Simulation summary

According to GGA-PBEsol, Rh2Cu3 (R-3m) has a single-crystal elastic constant C33 of 347.6 GPa, a single-crystal elastic constant C44 of 76.35 GPa, a Poisson's ratio (Voigt–Reuss–Hill average) of 0.306, a longitudinal wave velocity of the polycrystalline aggregate of 5.620 km s⁻¹, a shear sound speed (polycrystalline) of 2.972 km s⁻¹ and a Θ_D (elastic) of 427.3 K.
According to GGA-PBEsol, SrSbAsO6 (P312) has a single-crystal elastic constant C33 of 121.5 GPa, a single-crystal elastic constant C44 of 43.59 GPa, a median of the optical transition energies of 9.425 eV, a Poisson's ratio (Voigt–Reuss–Hill average) of 0.289, a longitudinal wave velocity of the polycrystalline aggregate of 5.887 km s⁻¹ and a shear sound speed (polycrystalline) of 3.207 km s⁻¹.
At the GGA-PBEsol level, ScTlSe2 (R-3m) shows a single-crystal elastic constant C33 of 92.33 GPa, a single-crystal elastic constant C44 of 33.48 GPa, a Poisson's ratio (Voigt–Reuss–Hill average) of 0.257, a longitudinal wave velocity of the polycrystalline aggregate of 3.613 km s⁻¹, a shear sound speed (polycrystalline) of 2.067 km s⁻¹ and a Θ_D (elastic) of 233.8 K.
According to GGA-PBEsol, Y2RePt3Si4 (P-4m2) has a single-crystal elastic constant C33 of 255.5 GPa, a single-crystal elastic constant C44 of 64.85 GPa, a Poisson's ratio (Voigt–Reuss–Hill average) of 0.327, a longitudinal wave velocity of the polycrystalline aggregate of 5.070 km s⁻¹, a shear sound speed (polycrystalline) of 2.572 km s⁻¹ and a Θ_D (elastic) of 334.8 K.
At the r²SCAN level, Y2Pd2O5 (P4_2/m) (at the lattice parameters of Y2Co2O5) shows a single-crystal elastic constant C33 of 431.2 GPa, a single-crystal elastic constant C44 of 57.49 GPa, a Poisson's ratio (Voigt–Reuss–Hill average) of 0.354, a longitudinal wave velocity of the polycrystalline aggregate of 6.626 km s⁻¹, a shear sound speed (polycrystalline) of 3.147 km s⁻¹ and a Θ_D (elastic) of 467.5 K.
At the GGA-PBEsol level, YAlB2O6 (R-3) shows a single-crystal elastic constant C33 of 218.6 GPa, a single-crystal elastic constant C44 of 72.05 GPa, a Poisson's ratio (Voigt–Reuss–Hill average) of 0.297, a longitudinal wave velocity of the polycrystalline aggregate of 8.489 km s⁻¹, a shear sound speed (polycrystalline) of 4.561 km s⁻¹ and a Θ_D (elastic) of 710.9 K.
At the r²SCAN level, Cs2CeI6 (P-3m1) shows a single-crystal elastic constant C33 of 16.49 GPa, a single-crystal elastic constant C44 of 1.32 GPa, a Poisson's ratio (Voigt–Reuss–Hill average) of 0.341, a longitudinal wave velocity of the polycrystalline aggregate of 1.784 km s⁻¹, a shear sound speed (polycrystalline) of 0.877 km s⁻¹ and a Θ_D (elastic) of 80.69 K.
At the DFT-LDA level, Rb4PtAs2 (R-3m) shows a single-crystal elastic constant C33 of 42.03 GPa, a single-crystal elastic constant C44 of 6.75 GPa, a Poisson's ratio (Voigt–Reuss–Hill average) of 0.333, a longitudinal wave velocity of the polycrystalline aggregate of 2.699 km s⁻¹, a shear sound speed (polycrystalline) of 1.351 km s⁻¹ and a Θ_D (elastic) of 136.8 K.
At the GGA-PBEsol level, CsRbPtCl4Br2 (I-4m2) shows a single-crystal elastic constant C33 of 17.19 GPa, a single-crystal elastic constant C44 of 8.13 GPa, a Poisson's ratio (Voigt–Reuss–Hill average) of 0.259, a longitudinal wave velocity of the polycrystalline aggregate of 2.192 km s⁻¹, a shear sound speed (polycrystalline) of 1.249 km s⁻¹ and a Θ_D (elastic) of 133.6 K.
According to rev-vdW-DF2, Ca2Li2STeF2 (P4mm) has a single-crystal elastic constant C33 of 80.44 GPa, a single-crystal elastic constant C44 of 25.10 GPa, a Poisson's ratio (Voigt–Reuss–Hill average) of 0.263, a longitudinal wave velocity of the polycrystalline aggregate of 5.099 km s⁻¹, a shear sound speed (polycrystalline) of 2.894 km s⁻¹ and a Θ_D (elastic) of 368.2 K.
According to r²SCAN, PbHgS2 (P3m1) has a single-crystal elastic constant C33 of 77.74 GPa, a single-crystal elastic constant C44 of 8.82 GPa, a Poisson's ratio (Voigt–Reuss–Hill average) of 0.370, a longitudinal wave velocity of the polycrystalline aggregate of 3.045 km s⁻¹, a shear sound speed (polycrystalline) of 1.382 km s⁻¹ and a Θ_D (elastic) of 154.8 K.
According to HSE, YIr3Si2 (P6/mmm) has a single-crystal elastic constant C33 of 488.8 GPa, a single-crystal elastic constant C44 of 118.0 GPa, a Poisson's ratio (Voigt–Reuss–Hill average) of 0.250, a longitudinal wave velocity of the polycrystalline aggregate of 5.741 km s⁻¹, a shear sound speed (polycrystalline) of 3.316 km s⁻¹ and a Θ_D (elastic) of 435.0 K.
According to r2SCAN+D3(BJ), La2GeBr2 (P-3m1) (at the lattice parameters of La2SiBr2) has a single-crystal elastic constant C33 of 26.30 GPa, a single-crystal elastic constant C44 of 10.67 GPa and a Poisson's ratio (Voigt–Reuss–Hill average) of 0.262.
At the GGA-PBEsol level, Ba3La6CoNi2 (P-31m) shows a single-crystal elastic constant C33 of 29.55 GPa, a single-crystal elastic constant C44 of 10.18 GPa, a Poisson's ratio (Voigt–Reuss–Hill average) of 0.329, a longitudinal wave velocity of the polycrystalline aggregate of 2.399 km s⁻¹, a shear sound speed (polycrystalline) of 1.211 km s⁻¹ and a Θ_D (elastic) of 123.4 K.
According to r²SCAN, CaSbAsO6 (P312) has a single-crystal elastic constant C33 of 131.9 GPa, a single-crystal elastic constant C44 of 51.00 GPa, a Poisson's ratio (Voigt–Reuss–Hill average) of 0.275, a longitudinal wave velocity of the polycrystalline aggregate of 6.482 km s⁻¹, a shear sound speed (polycrystalline) of 3.609 km s⁻¹ and a Θ_D (elastic) of 515.8 K.
According to r²SCAN, MoCr3Al2C2 (P3m1) has a single-crystal elastic constant C33 of 376.3 GPa, a single-crystal elastic constant C44 of 149.2 GPa, a Poisson's ratio (Voigt–Reuss–Hill average) of 0.216, a longitudinal wave velocity of the polycrystalline aggregate of 8.158 km s⁻¹, a shear sound speed (polycrystalline) of 4.911 km s⁻¹ and a Θ_D (elastic) of 716.2 K.
According to r²SCAN, W4C3 (R-3m) has a single-crystal elastic constant C33 of 542.1 GPa, a single-crystal elastic constant C44 of 142.9 GPa, a Poisson's ratio (Voigt–Reuss–Hill average) of 0.315, a longitudinal wave velocity of the polycrystalline aggregate of 5.684 km s⁻¹, a shear sound speed (polycrystalline) of 2.951 km s⁻¹ and a Θ_D (elastic) of 437.8 K.
According to GGA-PBEsol, SrPt3B (P4mm) (at the lattice parameters of CaPt3B) has a single-crystal elastic constant C33 of 281.8 GPa, a single-crystal elastic constant C44 of 39.29 GPa, a Poisson's ratio (Voigt–Reuss–Hill average) of 0.375, a longitudinal wave velocity of the polycrystalline aggregate of 4.390 km s⁻¹, a shear sound speed (polycrystalline) of 1.964 km s⁻¹ and a Θ_D (elastic) of 265.1 K.
At the GGA-PBEsol level, PbGe2SeTe2 (I4/mmm) shows a single-crystal elastic constant C33 of 149.9 GPa, a single-crystal elastic constant C44 of 0.87 GPa and a Poisson's ratio (Voigt–Reuss–Hill average) of 0.343.
At the GGA-PBEsol level, MgCdRh8Zn4Sn2 (I4/mmm) (at the lattice parameters of MgCdRh8Zn4Ge2) shows a single-crystal elastic constant C33 of 300.5 GPa, a single-crystal elastic constant C44 of 125.4 GPa, a Poisson's ratio (Voigt–Reuss–Hill average) of 0.325, a longitudinal wave velocity of the polycrystalline aggregate of 5.698 km s⁻¹, a shear sound speed (polycrystalline) of 2.904 km s⁻¹ and a Θ_D (elastic) of 404.9 K.
According to GGA-PBEsol, HfTi3N2 (P4mm) has a single-crystal elastic constant C33 of 295.8 GPa, a single-crystal elastic constant C44 of 116.6 GPa, a Poisson's ratio (Voigt–Reuss–Hill average) of 0.253, a longitudinal wave velocity of the polycrystalline aggregate of 6.840 km s⁻¹, a shear sound speed (polycrystalline) of 3.936 km s⁻¹ and a Θ_D (elastic) of 556.5 K.
Experimentally, TaSi2 (P6422) has a C33 of 476.7 GPa (resonant ultrasound spectroscopy), a C44 of 143.7 GPa (resonant ultrasound spectroscopy), a Poisson's ratio of 0.1892 (single crystal, resonant ultrasound spectroscopy) and a Debye temperature of 465 K (calorimetric, low-temperature specific heat). According to r²SCAN, C40 TaSi2 (P6_422) has a single-crystal elastic constant C33 of 492.1 GPa, a single-crystal elastic constant C44 of 149.2 GPa, a Poisson's ratio (Voigt–Reuss–Hill average) of 0.186, a longitudinal wave velocity of the polycrystalline aggregate of 6.667 km s⁻¹, a shear sound speed (polycrystalline) of 4.143 km s⁻¹ and a Θ_D (elastic) of 558.4 K.
At the DFT-LDA level, SrCu2PbSb2 (P-3m1) shows a single-crystal elastic constant C33 of 70.13 GPa, a single-crystal elastic constant C44 of 37.47 GPa, a Poisson's ratio (Voigt–Reuss–Hill average) of 0.279, a longitudinal wave velocity of the polycrystalline aggregate of 3.749 km s⁻¹, a shear sound speed (polycrystalline) of 2.075 km s⁻¹ and a Θ_D (elastic) of 238.9 K.
According to GGA-PBEsol, V5Se4 (I4/m) has a single-crystal elastic constant C33 of 215.1 GPa, a single-crystal elastic constant C44 of 89.95 GPa, a Poisson's ratio (Voigt–Reuss–Hill average) of 0.262, a longitudinal wave velocity of the polycrystalline aggregate of 5.699 km s⁻¹, a shear sound speed (polycrystalline) of 3.237 km s⁻¹ and a Θ_D (elastic) of 431.3 K.
At the GGA-PBEsol level, Ga2CuAgO4 (P-6m2) shows a single-crystal elastic constant C33 of 464.7 GPa, a single-crystal elastic constant C44 of 20.92 GPa and a Poisson's ratio (Voigt–Reuss–Hill average) of 0.349.
According to r2SCAN+D3(BJ), LaHBrI (P-3m1) (at the lattice parameters of YHBrI) has a single-crystal elastic constant C33 of 56.45 GPa, a single-crystal elastic constant C44 of 10.18 GPa and a Poisson's ratio (Voigt–Reuss–Hill average) of 0.296.
At the r²SCAN level, ScZr4TiGe4 (P4/m) shows a single-crystal elastic constant C33 of 209.8 GPa, a single-crystal elastic constant C44 of 104.2 GPa, a Poisson's ratio (Voigt–Reuss–Hill average) of 0.234, a longitudinal wave velocity of the polycrystalline aggregate of 6.009 km s⁻¹, a shear sound speed (polycrystalline) of 3.542 km s⁻¹ and a Θ_D (elastic) of 437.8 K.
According to BEEF-vdW, FrCs2Ag3Sb2 (R-3m) has a single-crystal elastic constant C33 of 26.90 GPa, a single-crystal elastic constant C44 of 7.64 GPa, a Poisson's ratio (Voigt–Reuss–Hill average) of 0.308, a longitudinal wave velocity of the polycrystalline aggregate of 1.999 km s⁻¹, a shear sound speed (polycrystalline) of 1.052 km s⁻¹ and a Θ_D (elastic) of 101.6 K.
According to r²SCAN, In2AlP2As (I4/mmm) has a single-crystal elastic constant C33 of 166.4 GPa, a single-crystal elastic constant C44 of 32.51 GPa, a Poisson's ratio (Voigt–Reuss–Hill average) of 0.285, a longitudinal wave velocity of the polycrystalline aggregate of 5.130 km s⁻¹, a shear sound speed (polycrystalline) of 2.813 km s⁻¹ and a Θ_D (elastic) of 344.5 K.
At the GGA-PBEsol level, Ti2Au2C (R-3m) shows a single-crystal elastic constant C33 of 287.6 GPa, a single-crystal elastic constant C44 of 66.76 GPa, a Poisson's ratio (Voigt–Reuss–Hill average) of 0.325, a longitudinal wave velocity of the polycrystalline aggregate of 4.699 km s⁻¹, a shear sound speed (polycrystalline) of 2.393 km s⁻¹ and a Θ_D (elastic) of 329.1 K.
At the HSE level, In2O6BrCl (R3m) shows a single-crystal elastic constant C33 of 8.84 GPa, a single-crystal elastic constant C44 of 3.00 GPa, a Poisson's ratio (Voigt–Reuss–Hill average) of 0.308, a longitudinal wave velocity of the polycrystalline aggregate of 2.151 km s⁻¹, a shear sound speed (polycrystalline) of 1.133 km s⁻¹ and a Θ_D (elastic) of 140.0 K.
At the r²SCAN level, Mo4C3 (R-3m) shows a single-crystal elastic constant C33 of 475.5 GPa, a single-crystal elastic constant C44 of 88.54 GPa, a Poisson's ratio (Voigt–Reuss–Hill average) of 0.309, a longitudinal wave velocity of the polycrystalline aggregate of 7.083 km s⁻¹, a shear sound speed (polycrystalline) of 3.726 km s⁻¹ and a Θ_D (elastic) of 550.7 K.